First-principles data

Cs4Fe2O3Te2 (No. 164) / r²SCAN+rVV10 / maximum local moment m_max 3.42 Bohr magnetons / spontaneous magnetization 0.00 T / energy by which FM order is favored over the best competing order -396 meV per magnetic atom
Ta3N4 (I-43d) / r²SCAN / average volume per atom 9.8 Å^3/atom
Ni2In3 (P-3m1) / GGA-PBE / average volume per atom 18.3 Å^3/atom; vs experimental value: volume 17.65 Å³/atom (diffraction)
CdCl4Ga (No. 2) / rev-vdW-DF2 / magnetic moment per atom 0.00 μB/atom
PtSr (No. 225) / r²SCAN / formation energy -0.69 eV atom⁻¹
BiCuHgOSe2 (No. 11) / r²SCAN+rVV10 / magnetic moment per atom 0.00 μB/atom
Au3Cs3Li2S4 (No. 10) / r²SCAN+rVV10 / calculated smallest valence-to-conduction band separation at the same k-point 2.24 eV
NbSTa (No. 129) / r²SCAN+rVV10 / average volume per atom 17.0 Å^3/atom
AcCuOSe (No. 129) / r²SCANh / calculated E_gap 2.43 eV
O2RbV (No. 122) / r²SCAN+U+rVV10 / crystallographic density Dx 4.20 g/cm^3 / energy relative to competing phases 98 meV/atom
C4MgMn3 (No. 215) / r²SCAN / calculated E_gap 0.00 eV
F6PdTi (No. 225) / r²SCAN / crystallographic density Dx 3.42 g/cm^3 / cohesive energy of the solid 4.57 eV atom⁻¹
Sb2Te3 (antimony(III) telluride) (No. 59) / r²SCAN+D4 / magnetic moment per atom 0.00 μB/atom
CoI2 (R-3m) / r²SCAN+rVV10 / maximum local moment m_max 2.50 Bohr magnetons / spontaneous magnetization 0.00 T
Cs3P7 (R3c) / DD-r²SCANH with spin-orbit coupling / calculated E_gap 3.81 eV
CaCl4Na2 (No. 74) / r²SCAN / bulk modulus K 23 GPa
Cu4MgSe2S (R-3m) / HSEsol / calculated E_gap 1.01 eV
cesium silver antimony bromide double perovskite (No. 225) / HSE06 / calculated E_gap 1.48 eV; vs experimental value: band gap 1.64 eV (double perovskite, indirect)
AuCs2F6K (No. 123) / HSE06 / calculated E_gap 2.31 eV
Sr2FeMoO6 (strontium ferromolybdate) (No. 12) / r²SCAN+U / calculated smallest valence-to-conduction band separation at the same k-point 0.68 eV
Gd6BSb2 (P-62m) / GGA-PBE / magnetic moment per atom 5.22 μB/atom
Au3KSe2 (No. 164) / HSE06 / calculated smallest valence-to-conduction band separation at the same k-point 2.64 eV / crystallographic density Dx 7.11 g/cm^3 / energy relative to competing phases -40 meV/atom
F6MgSn2 (No. 14) / r²SCAN / calculated E_gap 4.11 eV
LiAsF6 (R-3) / HSE06 / calculated smallest valence-to-conduction band separation at the same k-point 8.37 eV / crystallographic density Dx 3.23 g/cm^3 / energy relative to competing phases -120 meV/atom
Bi2Ca2Ra (No. 62) / r²SCAN+rVV10 / formation energy -1.00 eV atom⁻¹
Dy5Pd2Bi (I4/mcm) / GGA-PBE (remark: 4f moments left out) / magnetic moment per atom 0.00 μB/atom
Au3N3Ti4 (No. 166) / r²SCAN / formation energy -1.29 eV atom⁻¹
Cl2I2La8Ru3 (No. 12) / r²SCAN+rVV10 / formation energy -1.04 eV atom⁻¹
KO10V4 (No. 12) / r²SCAN+U / average volume per atom 13.3 Å^3/atom; vs experimental value: KO10V4 (Cmcm): volume 13.26 Å³/atom (diffraction)
AsKPt (No. 14) / r²SCAN / average volume per atom 26.0 Å^3/atom
BNi3Pt (No. 221) / r²SCAN / shear modulus of elasticity 61 GPa / tensile modulus 167 GPa
CuPdSn (No. 62) / r²SCAN / magnetic moment per atom 0.00 μB/atom